Simulation summary

1. alpha-B in R-3m: PBEsol softest optical mode frequency at q = 0 (negative if unstable) 488.7 1/cm, direction-averaged lattice contribution to the thermal conductivity at room temperature 115.5 W/mK, lattice thermal conductivity κ_⊥ (normal to c) at room temperature 89.58 W/mK, lattice thermal conductivity parallel to c (300 K) 167.3 W/mK, κ_l,avg (300 K, no isotope scattering) 135.1 W/mK [observed: B (phase not stated): thermal conductivity 27.1 W/(m K) (298 K); B (β, R-3m): thermal conductivity 27.6 W/(m K) (300 K); B (β-rhombohedral, R-3m): thermal conductivity 27.4 W/(m K) (298 K)]
2. β1-trinickel silicide, at 3 GPa: PBEsol (remark: doubtful) room-temperature resistivity 34.5 micro-ohm cm [observed: Ni3Si (Pm-3m) at ambient pressure: resistivity 93 μΩ cm (293 K)]
3. InAg2Mg in Fm-3m: PET-OMAD-S (machine-learned potential) modulus of rigidity (Hill average) 16.07 GPa, VRH Young's modulus 45.03 GPa, elastic tensor component C11 77.52 GPa, elastic tensor component C12 74.55 GPa, elastic tensor component C44 46.70 GPa, isotropic Poisson ratio (VRH) 0.401
4. RbO2 in I4/mmm, on the lattice of BaO2: PBEsol average nearest-neighbor distance 1.795 angstrom, mean Rb-site bond distance (CN = 10) 2.742 angstrom
5. CuAgIrRh in P3m1: revPBE DOS near E_F (about ±0.2 eV) 0.987 states/eV per atom, average band velocity magnitude at E_F 3.626 10⁵ m/s
6. InBiAu in F-43m: r²SCAN calculated density 10.82 g/cm³, average nearest-neighbor distance 2.961 angstrom, a 6.839 angstrom, mean Bi-site bond distance (CN = 4) 2.961 angstrom
7. In3BP4 in P-43m: HSE06 calculated band gap 1.14 eV
8. CuAu-I ordered In0.5Ga0.5As in P-4m2: PBEsol average volume per atom 25.4 A^3/atom
9. cesium auride in Pm-3m, -2.4% biaxial strain in the (110) plane: PBEsol average volume per atom 34.6 A^3/atom [observed: unstrained CsAu (Pm-3m): volume 38.60 Å³/atom (293 K, diffraction)]
10. Ti2CS in P63/mmc, +1% biaxial strain in the (0001) plane: PBEsol DOS near E_F (about ±0.2 eV) 0.253 states/eV per atom, E_strain 3.027 meV/atom, direction-averaged in-plane stress σ_ip (positive for tension) 3.820 GPa
11. Li2CAs2 in I4/mmm: PET-OMat-S (machine-learned potential) (remark: doubtful: the cell is unstable against strain in DFT) elastic tensor component C44 3.59 GPa, isotropic Poisson ratio (VRH) 0.386, longitudinal wave speed c_L in a polycrystal 3.408 km/s, speed of sound (shear waves, polycrystal) 1.467 km/s, elastic-constant Debye temperature T_D 164.0 K
12. BaAlGeH in P3m1, -0.8% uniaxial strain along [0001]: PBEsol speed of sound (shear waves, polycrystal) 2.907 km/s, elastic-constant Debye temperature T_D 348.2 K